DFT results

1. CoNi₂Ge₃ (P4/mmm, #123): LAK total magnetic moment per atom 0.18 μ_B/atom
2. CoPd₅ (P-62m, #189), biaxially strained by +2.25% in the (10-10) plane, cell otherwise fixed: HSE (remark: doubtful: the cells may be in different spin or electronic states, so their differences needn't come from the stated change) total magnetic moment per atom 0.66 μ_B/atom
3. Co2Ni3Ag (P4/mmm), +1.5% biaxial strain in the (001) plane, other dimensions held: HSE total magnetic moment per atom 1.13 μ_B/atom
4. Gd₃ScO (Pm-3m, #221): GGA-PBEsol (remark: not the ground state) total magnetic moment per atom 4.32 μ_B/atom
5. L12 VPt₃, +1% strain applied along the [111] axis: GGA-PBEsol (remark: doubtful) total magnetic moment per atom 0.31 μ_B/atom; vs experimental value: unstrained VPt3 (Pm-3m): saturation moment per atom 0.025 μB (4.2 K, high-field magnetization to 150 kOe)
6. SrMoF₆ (P312, #149), ε_biax = -0.8% in the (11-20) plane: PBEsol+SOC total magnetic moment per atom 0.25 μ_B/atom
7. Sc₂MnNiAu₈ (I4/mmm, #139): r²SCAN total magnetic moment per atom 0.40 μ_B/atom
8. MgVO₃ (Cmcm, #63), -2% strain applied along the [001] axis: r²SCAN total magnetic moment per atom 0.20 μ_B/atom